First-principles data

compound; space group; experiment; functional; mean atomic volume [Å3/atom]
La₈Ir₅Cu; I4̄, no. 82; -; r²SCAN; 26.3
YZr2Cu4Si4; Immm; -; r²SCAN; 15.4
Sc₃Cu₂Zn; P4/mmm, no. 123; -; r²SCAN; 17.5
Nb2MoPd; P4/mmm; -; r²SCAN; 16.7
CsRb2Tl3Br6; C2/m; -; r2SCAN+rVV10; 39.1
KCoZrS₃; Cmcm, no. 63; -; r²SCAN; 21.5
Mg₂Ir; Cmcm, no. 63; -; r²SCAN; 16.1
CsYP₂O₇; P2₁/c, no. 14; -; r²SCAN; 16.9
BaHfZnAs₃; P2₁/m, no. 11; -; r2SCAN+rVV10; 24.8
Ca₂FeIr₄Si₃; P4̄m2, no. 115; -; r²SCAN; 16.8
TiTa₂W₂Mo₄; C2/m, no. 12; -; r²SCAN; 16.2
Y₂AuSi₂; P4/mbm, no. 127; -; r²SCAN; 20.3
La₃CTe; P2₁/m, no. 11; -; r2SCAN+rVV10; 29.9
C₁₀H₁₂CuN₂O₈S₂; P2₁/c, no. 14; -; r2SCAN+rVV10; 9.7
MgMnO(AsO₄); P2₁2₁2₁, no. 19; -; r2SCAN+U; 12.8
K2ZrTeSe2; Cmcm; -; r2SCAN+rVV10; 33.2
Na3Sm2SbTe6; C2/m; -; r2SCAN+rVV10; 31.8
C₄H₅ClN₂O₄; P2₁/c, no. 14; volume 10.63 Å³/atom (294 K, diffraction); r2SCAN+rVV10; 9.8
YAgF₄; I4₁md, no. 109; -; r²SCAN; 17.0
RbKAl₂Si₂; P4mm, no. 99; -; r²SCAN; 26.2
InPo; P6₃/mmc, no. 194; -; r2SCAN+rVV10; 38.1
HfNi₅Ge; P4/mmm, no. 123; -; r²SCAN; 12.8
C₃₆H₂₄N₆O₈S₄Zn₂; P1̄, no. 2; -; r2SCAN+rVV10; 11.2
Ra₂MnNbO₆; I4/mmm, no. 139; -; r2SCAN+U; 14.1
Mg₃Pd; P6₃/mmc, no. 194; Mg3Pd (P63cm): volume 19.39 Å³/atom (293 K, diffraction); r²SCAN; 19.4
YInGa2S6; C2/c; -; r²SCAN; 22.8
NaV3O6; P-1; -; r2SCAN+U; 11.0
NaLiY₂S₄; Imma, no. 74; -; r²SCAN; 21.6
RuPt₅; C2/m, no. 12; -; r²SCAN; 15.1
La₃Pd₃Te₄; I4̄3d, no. 220; -; r2SCAN+rVV10; 25.3
CrNb₃Se₆; P6₃22, no. 182; -; r²SCAN; 20.3
NiCuZn; C2/c, no. 15; -; r²SCAN; 11.6